{"compound": "AlGaIn2P4", "space_group": "Cm, No. 8", "method": "PET-MAD-S 1.6 (machine-learned potential)", "energy of formation [eV per atom]": -0.5}
{"compound": "Cs2PbO3", "space_group": "Cmcm", "system": "N substituting for O (3-fold site), 16.7% N", "method": "DFT-PBEsol", "lattice constant a [Å]": 11.25, "lattice constant b [Å]": 7.881, "lattice constant c [Å]": 6.074, "mean distance from the doped site to its nearest neighbour [Å]": 2.126, "change in volume per atom [%]": 1.393}
{"compound": "ordered ZnSe0.5Te0.5", "space_group": "P3m1, No. 156", "system": "(11-20) surface, 8.3 Å film", "method": "DFT (LDA)", "calculated smallest direct gap [eV]": 1.899, "measured": "bulk ZnSe0.5Te0.5 (alloy, F-43m): band gap = 2.3 eV"}
{"compound": "TiOTe", "space_group": "P3m1, No. 156", "system": "Sb_Ti, 1 in 9", "method": "DFT-PBEsol", "lattice constant a [Å]": 3.350, "lattice constant c [Å]": 5.844, "mean distance from the doped site to its 3 nearest neighbours [Å]": 2.560, "change in volume per atom [%]": 1.679}
{"compound": "InNaS2", "space_group": "R-3m, No. 166", "method": "DFT-PBEsol", "volume [Å³ per atom]": 21, "measured": "volume = 20.76 Å³/atom (diffraction)"}
{"compound": "ordered MgSe0.25Te0.75", "space_group": "P-4m2, No. 115", "system": "P_Se, 1 in 4", "method": "DFT-PBEsol", "net spin moment of the cell [μB]": 1.001, "largest spin moment on one atom [μB]": 0.262}
{"compound": "In4TeSeS2", "space_group": "Pm, No. 6", "method": "r²SCAN+D3(BJ)", "hole mass (harmonic mean over directions) [m_e]": 0.279}
{"compound": "Cu4Cl3Br", "space_group": "P3m1", "system": "Se substituting for Cl (site 3 of 3), 1 in 12", "method": "PBE+D3", "remark": "doubtful: it includes the strain energy of another functional's geometry", "substitution energy [eV]": 0.6}
{"compound": "In4GaAs4Sb", "space_group": "Cm", "system": "neutral As vacancy (site 3 of 4), 30-atom cell", "method": "DFT-PBEsol", "remark": "doubtful", "net spin moment of the cell [μB]": 0.238, "largest spin moment on one atom [μB]": 0.024}
{"compound": "Nb2WCN2", "space_group": "P3m1", "system": "P substituting for C, 1 in 4", "method": "DFT-PBE", "lattice constant a [Å]": 2.982, "lattice constant c [Å]": 8.747, "mean distance from the doped site to its 6 nearest neighbours [Å]": 2.343, "change in volume per atom [%]": 3.443}
{"compound": "ordered HgS0.5Te0.5", "space_group": "R3m, No. 160", "system": "Sb_S, 1 in 7", "method": "DFT-PBEsol", "density of states within about 0.4 eV of the Fermi level [states/eV per atom]": 0.240}
{"compound": "Mo3ReS8", "space_group": "Cm", "method": "PBE+D3(BJ)", "lattice constant a [Å]": 10.84, "lattice constant b [Å]": 6.257, "lattice constant c [Å]": 6.260, "density [g/cm³]": 5.968, "mean distance to the nearest neighbour [Å]": 2.392, "β of the conventional cell [°]": 106.8}
{"compound": "Cu3Ni3Sb2", "space_group": "P-4m2, No. 115", "method": "DFT-PBEsol", "density of states within about 0.4 eV of the Fermi level [states/eV per atom]": 0.534}
{"compound": "HgCd5S3Te3", "space_group": "Pm, No. 6", "method": "PBE+rVV10L", "remark": "doubtful: the gap is so narrow that the bands may be crossed or inverted", "calculated band gap [eV]": 0.1}
{"compound": "strontium sulfite", "space_group": "P21/m, No. 11", "system": "(010) surface, 7.9 Å film", "method": "HSE06@PBE", "calculated smallest direct gap [eV]": 5.607}
{"compound": "B2 MnNi", "method": "SevenNet-0 (machine-learned potential)", "volume [Å³ per atom]": 12, "measured": "volume = 13.23 Å³/atom (diffraction)"}
{"compound": "CuNiSb2", "space_group": "P-3m1, No. 164", "system": "Cu_Ni⁰, 36-atom cell", "method": "DFT (r2SCAN)", "density of states within about 0.4 eV of the Fermi level [states/eV per atom]": 0.372}
{"compound": "Ti2CTe2", "space_group": "I4/mmm", "system": "P substituting for Te, 1 in 10", "method": "r²SCAN+rVV10", "lattice constant a [Å]": 4.138, "lattice constant c [Å]": 13.03, "mean distance from the doped site to its 4 nearest neighbours [Å]": 2.463, "change in volume per atom [%]": -1.192}
{"compound": "Sn2TiHfS8", "space_group": "C2/m, No. 12", "system": "N_S (next to 1 Hf and 2 Sn), 12.5% N", "method": "DFT-PBEsol", "lattice constant a [Å]": 12.56, "lattice constant b [Å]": 7.035, "lattice constant c [Å]": 6.840, "mean distance from the doped site to its 3 nearest neighbours [Å]": 2.075, "change in volume per atom [%]": -6.021}
{"compound": "AuAgO", "space_group": "Cmme, No. 67", "system": "Ni_Au, 1 in 8", "method": "DFT (r2SCAN)", "net spin moment of the cell [μB]": 1, "largest spin moment on one atom [μB]": 0.866}
{"compound": "Cd4S2TeSe", "space_group": "Pm, No. 6", "method": "DFT (r2SCAN)", "shear modulus (Hill average) [GPa]": 15.87, "Young's modulus (Hill average) [GPa]": 43.25, "energy of mixing from Cd2SSe and Cd2STe in the Pmn21 structure [meV/atom]": 4.239, "Poisson's ratio (Hill average)": 0.362, "longitudinal speed of sound in a polycrystal [km/s]": 3.745, "transverse speed of sound in a polycrystal [km/s]": 1.740}
{"compound": "spinel ZnY2Se4", "method": "DFT-PBE", "bulk modulus [GPa]": 55}
{"compound": "ordered W0.5Mo0.5N", "space_group": "Pnnm, No. 58", "method": "PBE+rVV10L", "remark": "doubtful: it includes the strain energy of another functional's geometry", "energy of formation [eV per atom]": -0.4}
{"compound": "CSi7", "space_group": "P-4m2, No. 115", "system": "V_Si⁰ (site 2 of 4), 32-atom cell, C-rich", "method": "DFT-PBEsol", "defect formation energy [eV]": 2.4}
{"compound": "aluminum phosphate", "space_group": "P21, No. 4", "system": "(001) surface, 13.5 Å film", "method": "DFT-PBE", "surface energy [J/m²]": 0.9}
{"compound": "VWS2Se2", "space_group": "P-6m2, No. 187", "method": "DFT-PBE", "density of states within about 0.4 eV of the Fermi level [states/eV per atom]": 0.237, "spin polarisation near the Fermi level [%]": -12.04, "largest spin moment on one atom [μB]": 1.065}
{"compound": "MoFeSi2", "space_group": "P21, No. 4", "method": "MACE-MPA-0 (machine-learned potential)", "energy of formation [eV per atom]": -0.4}
{"compound": "ordered Al0.75Ga0.25P", "space_group": "P-43m, No. 215", "system": "V_Ga⁰, 32-atom cell, from the pure elements", "method": "MACE-MPA-0 (machine-learned potential)", "defect formation energy [eV]": 3.1}
{"compound": "Si3CGe2", "space_group": "P3m1, No. 156", "system": "(11-20) surface, 3.6 Å film", "method": "DFT-PBEsol", "electron affinity [eV]": 4.4}
{"compound": "Ge7Sn2Si", "space_group": "Imm2", "method": "PET-OMat-S (machine-learned potential)", "bulk modulus [GPa]": 52}
{"compound": "Sn2CuAu", "space_group": "P-3m1, No. 164", "method": "RPBE", "density of states within about 0.2 eV of the Fermi level [states/eV per atom]": 0.349, "mean Fermi velocity [10⁵ m/s]": 11.07}
{"compound": "AlGa2P3", "space_group": "P3m1, No. 156", "system": "(11-20) surface, 7.7 Å film", "method": "HSE06@PBE", "calculated band gap [eV]": 2.0}